formula  symmetry  system  theory  result  expt.
sulvanite Cu3NbSe4  P-43m  -  HSE  calculated band gap 2.17 eV  band gap 2.14 eV (powder, optical absorption)
anorpiment (arsenious sulfide)  -  P_S center  the study of a defect (r2SCAN+rVV10, along one configuration coordinate)  defect's Huang-Rhys factor 15.1; room-temperature width of the acceptor's emission band 0.31 eV  -
rubidium tetraperoxotantalate (Rb3Ta(O2)4)  I-42m, No. 121  -  r2SCAN+rVV10  bulk modulus 39 GPa  -
RhSbSe  P213, No. 198  -  r2SCAN+rVV10  formation energy -0.65 eV/atom  -